{"compound": "NbTeI3", "space_group": "P2/c", "method": "r²SCAN+rVV10", "cell volume per atom [Å^3/atom]": 35.7}
{"compound": "Ge₃Se₄", "space_group": "C2/m", "method": "r2SCAN meta-GGA", "cell volume per atom [Å^3/atom]": 23.0}
{"compound": "chalcopyrite ZnSiAs₂", "method": "r2SCAN meta-GGA", "cell volume per atom [Å^3/atom]": 21.4}
{"compound": "ErSi", "space_group": "Cmcm", "method": "r2SCAN meta-GGA", "cell volume per atom [Å^3/atom]": 20.8, "observed": "volume 20.49 Å³/atom (diffraction)"}
{"compound": "CaNbGa4S", "space_group": "P4/nmm", "method": "r2SCAN meta-GGA", "cell volume per atom [Å^3/atom]": 18.6}
{"compound": "SnTe₂", "space_group": "I4/mcm", "method": "r²SCAN+rVV10", "cell volume per atom [Å^3/atom]": 31.4}
{"compound": "Zn₄MgSe₅", "space_group": "Pmn2₁", "method": "r2SCAN meta-GGA", "cell volume per atom [Å^3/atom]": 22.6}
{"compound": "Ga₁₅AgAs₁₅I", "space_group": "P3m1", "method": "r²SCANh", "cell volume per atom [Å^3/atom]": 23.4}
{"compound": "Cd₃S₂Cl₂", "space_group": "I2₁3", "method": "r²SCAN+rVV10", "cell volume per atom [Å^3/atom]": 23.8}
{"compound": "GaCo₃Hf₂", "space_group": "P6₃/mmc", "method": "r2SCAN meta-GGA", "cell volume per atom [Å^3/atom]": 14.3}
{"compound": "BiPd₇Mg₄", "space_group": "P4/nmm", "method": "DFT (PBEsol)", "cell volume per atom [Å^3/atom]": 16.7}
{"compound": "TcGa₇Si₈O₂₈", "space_group": "P1", "method": "r2SCAN meta-GGA", "cell volume per atom [Å^3/atom]": 10.9}
{"compound": "V₃K₂O₈ fresnoite", "method": "r²SCAN+U", "cell volume per atom [Å^3/atom]": 16.1}
{"compound": "VRhIr2Pt2", "space_group": "C2/m", "method": "r2SCAN meta-GGA", "cell volume per atom [Å^3/atom]": 14.2}
{"compound": "CaNi", "space_group": "R-3m", "method": "r2SCAN meta-GGA", "cell volume per atom [Å^3/atom]": 24.7}
{"compound": "BaGeF6", "space_group": "R-3m", "method": "PBE0", "cell volume per atom [Å^3/atom]": 14.1, "observed": "volume 13.63 Å³/atom (diffraction)"}
{"compound": "Mg₃SrBa₈Si₆O₂₄", "space_group": "P31m", "system": "treated as non-magnetic", "method": "r2SCAN meta-GGA", "cell volume per atom [Å^3/atom]": 14.1}
{"compound": "TlCuZn14S16", "space_group": "P-4m2", "method": "r²SCANh", "cell volume per atom [Å^3/atom]": 19.9}
{"compound": "Al₄PdF₁₅", "space_group": "C2/c", "method": "r2SCAN meta-GGA", "cell volume per atom [Å^3/atom]": 11.0}
{"compound": "Hf₂Al₂Ca₃SiO₁₂", "space_group": "I4̄2d", "method": "r2SCAN meta-GGA", "cell volume per atom [Å^3/atom]": 12.0}
{"compound": "MoAl₃O₆", "space_group": "R32", "method": "r²SCAN+U", "cell volume per atom [Å^3/atom]": 9.3}
{"compound": "Ti₄Cu₃SrO₁₂", "space_group": "Im3̄", "method": "r²SCAN+U", "cell volume per atom [Å^3/atom]": 10.3}
{"compound": "Ba2SrLa2Cu2Ti3O15", "space_group": "Pma2", "method": "r²SCAN+U", "cell volume per atom [Å^3/atom]": 12.2}
{"compound": "TcReTe₄", "space_group": "P1̄", "method": "vdW-DF-cx", "cell volume per atom [Å^3/atom]": 24.9}